Compound  Space group  Functional  Volume [Å³ per atom]  experimental value
scheelite-type hafnium silicate  I41/a, no. 88  r2SCAN0  9.6  HfSiO4 (I41/amd): volume = 10.73 Å³/atom (diffraction)
LaNiSi2  Cmcm  revTPSS  17.6  -